First-principles data

When ordered W0.5Mo0.5STe (P3m1) (+1.5% biaxial strain in the (0001) plane) is calculated with PET-OMat-S+D3(BJ) (machine-learned potential), the volume per atom is 20.9 Å^3/atom. When Ca2IP (R-3m) (+1.2% uniaxial strain along [11-20]) is calculated with CHGNet 0.3.0 (machine-learned potential), the volume per atom is 30.3 Å^3/atom. Measurements on unstrained Ca2IP (R-3m) find a volume of 29.75 Å³/atom (diffraction). We ran MACE-MPA-0 (machine-learned potential) on Ir2O8RuW (Cmmm) (-3% biaxial strain in the (100) plane) and found that its volume per atom is 10.9 Å^3/atom. When ordered AlP0.75As0.25 (Amm2) (-3.6% biaxial strain in the (001) plane) is calculated with DFT (PBE), the volume per atom is 20.7 Å^3/atom. We ran RPBE on GeHfO8Si2 (Immm) and found that its volume per atom is 9.9 Å^3/atom. When Hg2STe (P3m1) (-2% biaxial strain in the (0001) plane) is calculated with AM05, the volume per atom is 30.3 Å^3/atom. When ordered In0.5Ga0.5AlO3 (R3) is calculated with DFT (PBEsol), the volume per atom is 9.8 Å^3/atom. We ran rigid-ion Morse (force field) on BaO6SnSrZr (F-43m) (+1.2% biaxial strain in the (001) plane) and found that its volume per atom is 14.4 Å^3/atom. When Br4RbTl (P21/c) is calculated with DFT (PBEsol), the volume per atom is 36.4 Å^3/atom. We ran PET-OMat-S (machine-learned potential) on ordered Sc0.25In0.25Al0.5N (P2/m) and found that its volume per atom is 10.3 Å^3/atom. We ran EAM (force field) on titanium aluminide (TiAl) (R-3m) and found that its volume per atom is 16.5 Å^3/atom. When CoRh (R-3m) (+1.2% biaxial strain in the (11-20) plane) is calculated with MACE-MPA-0 (machine-learned potential), the volume per atom is 13.2 Å^3/atom. When ordered Hf0.25Zr0.75Se2 (P-43m) is calculated with MACE-MPA-0 (machine-learned potential), the volume per atom is 24.3 Å^3/atom. When CaPb3 (Pm-3m) is calculated with CHGNet 0.3.0 (machine-learned potential), the volume per atom is 30.9 Å^3/atom. In experiments on it, the volume is 29.25 Å³/atom (diffraction). We ran bond-order (force field) on ordered CdSe0.5Te0.5 (P3m1) (+0.8% biaxial strain in the (0001) plane) and found that its volume per atom is 31.0 Å^3/atom. We ran MACE-MPA-0 (machine-learned potential) on Co2Si2TaTi (Pmn21) (+1% uniaxial strain along [001]) and found that its volume per atom is 13.3 Å^3/atom.